Simulation summary

Within DFT-r2SCAN, Gd3InS6 (space group Pnnm, no. 58) is found to have a magnetic moment of 0.00 Bohr magnetons per atom.
LaPd5 (space group P6/mmm, no. 191) was studied in DFT-r2SCAN, where its cell volume per atom equals 18.4 Å³ per atom. In experiments on it, the volume is 17.97 Å³/atom (diffraction).
Within DFT-r2SCAN, the point defect V_O^0 in As6CdHfO24Sc4 (space group C2, no. 5) (at the O-rich extreme) is found to have a formation enthalpy of 2.28 eV.
calcite-type scandium orthoborate was studied in HSEsol, where its calculated bandgap energy equals 6.33 eV.
Within DFT-PBEsol, a (102) slab of Ba4Ge3Sr (space group I4/mcm, no. 140) is found to have a work function Φ of 2.54 eV.
InLaS3SeSr (space group Pmc21, no. 26) was studied in r2SCAN+rVV10, where its cell volume per atom equals 24.8 Å³ per atom.
Within DFT-r2SCAN, Co12Al11P (space group C2/m) is found to have a crystal density of 6.35 g/cm^3, a formation energy ΔEcp relative to the most competing phases of 21 meV per atom, a cohesive energy of 4.67 eV atom⁻¹ and a total DOS at the Fermi energy of 0.24 per eV per atom.
Within DFT-r2SCAN, a (010) slab of IN12Ni11Zr36 (space group Pmm2, no. 25) (non-spin-polarized) is found to have a γ_surf of 2.00 J/m^2.
Within r2SCAN+rVV10, the (0001) surface of Tl3Nb2Se4 (space group R3m) is found to have a work function Φ of 3.48 eV.
Within r2SCAN+D4, lanthanum trifluoride (LaF3) (space group P63/mmc, no. 194) is found to have a crystal density of 6.40 g/cm^3 and a formation energy ΔEcp relative to the most competing phases of 252 meV per atom. In experiments on LaF3 (P-3c1), the density is 5.94 g/cm³ (given as specific gravity).
ThAl2Ge2 (space group P-3m1) was studied in DFT-r2SCAN, where its magnetic moment equals 0.00 Bohr magnetons per atom.
Within DFT-r2SCAN, BeSiSr (space group P63/mmc, no. 194) is found to have a cell volume per atom of 21.6 Å³ per atom.
La3Sb5O12 (space group I-43m) was studied in DFT-HSE06, where its magnetic moment equals 0.00 Bohr magnetons per atom.
Within DFT-HSE06, HfRaS3 (space group Pnma, no. 62) is found to have a calculated bandgap energy of 1.76 eV.
Within DFT-HSE06, Ba3GaN3 (space group C2/m, no. 12) is found to have a calculated bandgap energy of 1.93 eV.
Within DFT-r2SCAN, a (10-10) slab of Cu6GaGe (space group R-3m, no. 166) is found to have a γ_surf of 1.20 J/m^2.
O32SiSn2TcZr12 (space group Fmm2, no. 42) was studied in DFT-r2SCAN, where its crystal density equals 6.12 g/cm^3, its formation energy ΔEcp relative to the most competing phases equals 66 meV per atom and its cohesive energy equals 6.95 eV atom⁻¹.
Within DFT-PBEsol, GaGeNi (space group R-3m, no. 166) is found to have a shear elastic modulus of 39 GPa and a Young's modulus (Y) of 107 GPa.
Within r2SCAN+U, CoLu2O14S2Te2 (space group P-1, no. 2) (remark: the magnetic order is undecided) is found to have a maximum atomic magnetic moment μ_max of 2.61 μ_B, a spontaneous magnetization of 0.12 T and an E(lowest non-FM order) − E(FM) of -1 meV per magnetic atom.
W8Se11S14 (space group P-3) was studied in r2SCAN+rVV10, where its cell volume per atom equals 20.7 Å³ per atom.
GaHfN5O4TiZn6 (space group Cc, no. 9) was studied in DFT-HSE06, where its calculated smallest direct gap equals 3.04 eV, its crystal density equals 6.13 g/cm^3 and its formation energy ΔEcp relative to the most competing phases equals 81 meV per atom.
CsLi2ScO3 (space group Ama2) was studied in QSGW with the vertex, where its vertex-corrected QSGW band gap equals 6.79 eV and its Eg^dir (QSGW + vertex) equals 6.79 eV.
Ag5Cd8In8Li3S24 (space group P2, no. 3) was studied in DFT-r2SCAN, where its crystal density equals 4.45 g/cm^3, its formation energy ΔEcp relative to the most competing phases equals 20 meV per atom and its cohesive energy equals 3.23 eV atom⁻¹.
Within DFT-r2SCAN, a (001) slab of Ni3Sc (space group Cmcm, no. 63) is found to have a γ_surf of 2.13 J/m^2.